Calculated properties

Within GGA-PBEsol, Al2O3 (aluminum(III) oxide) (Cmc2_1, No. 36) (+3% biaxial strain in the (001) plane) (remark: without LO-TO splitting) is found to have a highest Γ-point phonon frequency of 987 cm-1. In the lab, unstrained Al2O3 (corundum, R-3c) shows a highest zone-centre phonon of 751 cm⁻¹ (ceramic, Raman backscattering). L12 PdCu3 (Pm-3m, No. 221) was studied in MEAM (force field) (remark: without LO-TO splitting), where its highest Γ-point phonon frequency equals 212 cm-1. Ba2Rh (P6_3mc, No. 186) was studied in HSE12 (remark: without LO-TO splitting), where its highest Γ-point phonon frequency equals 105 cm-1. Within PET-OMAD-S (machine-learned potential), chalcopyrite AuInS2 (remark: without LO-TO splitting) is found to have a highest Γ-point phonon frequency of 296 cm-1. Within HSE06 hybrid DFT, GaAlS2Se (Cm) (+1% biaxial strain in the (100) plane, other dimensions held) (remark: without LO-TO splitting) is found to have a highest Γ-point phonon frequency of 498 cm-1. Within rev-vdW-DF2, gamma-titanium monoaluminide (remark: without LO-TO splitting) is found to have a highest Γ-point phonon frequency of 305 cm-1. Within PET-OMat-S (machine-learned potential), HfTe (Pnma, No. 62) (remark: without LO-TO splitting) is found to have a highest Γ-point phonon frequency of 174 cm-1. Within SevenNet-l3i5 (machine-learned potential), BaCuAlSi2 (I-4m2, No. 119) (+0.8% uniaxial strain along [001]) (remark: without LO-TO splitting) is found to have a highest Γ-point phonon frequency of 302 cm-1.